Simulation summary

compound, space group, theory, incompressibility [GPa], expt.
Li2CuSb, "F-43m, cubic", r2SCAN+rVV10, 59, -
hexagonal K3Bi, P63/mmc, r2SCAN+rVV10, 13, -
Ag2GeTe2Se, "Cmc21, orthorhombic", r2SCAN meta-GGA, 45, -
wakefieldite (yttrium vanadate), -, r2SCAN meta-GGA, 139, bulk modulus = 138 GPa
cubic sodium tetraselenophosphate, "I-43m, cubic", r2SCAN+rVV10, 25, -
MgSn2Bi2, "Cmc21, orthorhombic", r2SCAN+rVV10, 35, -
YSi3, I4/mmm, r2SCAN meta-GGA, 93, -
LaZnSbO, "P4/nmm, tetragonal", r2SCAN meta-GGA, 66, -
AgZn2GaSe4, "I-42m, tetragonal", r2SCAN meta-GGA, 62, -
Sc4Bi3Te, "Cmmm, orthorhombic", r2SCAN+rVV10, 67, -
scheelite-type barium molybdate(VI), "I41/a, tetragonal", r2SCAN+U, 63, "bulk modulus = 56 GPa (scheelite, high-pressure synchrotron powder X-ray diffraction)"
OsSbTe, "P21/c, monoclinic", r2SCAN+rVV10, 132, -
CsTeSe3, "P21/c, monoclinic", r2SCAN+rVV10, 19, -
BiInS2, "P21/m, monoclinic", r2SCAN+rVV10, 48, -
Pd4Cu, "I4/mmm, tetragonal", r2SCAN meta-GGA, 180, -
Tm3InC, "Pm-3m, cubic", r2SCAN meta-GGA, 92, -
BeFe2O4 (beryllium ferrite), "Pnma, orthorhombic", r2SCAN+U, 205, -
Cu3MgV4O14, P1, r2SCAN+U, 74, -
quadruple perovskite PrCu3Mn4O12, Im-3, r2SCAN meta-GGA, 226, -
Rb2HfS3, "Pnma, orthorhombic", r2SCAN+rVV10, 28, -
Fe3Co7, "P4/mmm, tetragonal", r2SCAN meta-GGA, 204, -
edgarbaileyite (Hg6Si2O7), -, r2SCAN meta-GGA, 68, -
La4Ce7O20, P-1, r2SCAN meta-GGA, 155, -
zirconium nickel stannide half-Heusler, -, r2SCAN+rVV10, 136, -
Ca2PtZn, "Amm2, orthorhombic", r2SCAN meta-GGA, 49, -
W4Mo, I4/m, r2SCAN meta-GGA, 311, -
AuCl2 (gold dichloride), "P-1, triclinic", r2SCAN+rVV10, 19, -
Pb3SnO8, "Immm, orthorhombic", r2SCAN meta-GGA, 153, -
Na2CrF4, P21/c, r2SCAN+U, 51, -
Al4SiO8, C2/m, r2SCAN meta-GGA, 204, "Al4SiO8 (mullite, Pbam): bulk modulus = 167.5 GPa (single crystal, 298 K, derived from single-crystal elastic constants, resonant ultrasound spectroscopy)"
Sb8Te9, "R-3m, rhombohedral", r2SCAN+rVV10, 33, -
Ti3AlO, "Cmcm, orthorhombic", r2SCAN meta-GGA, 155, -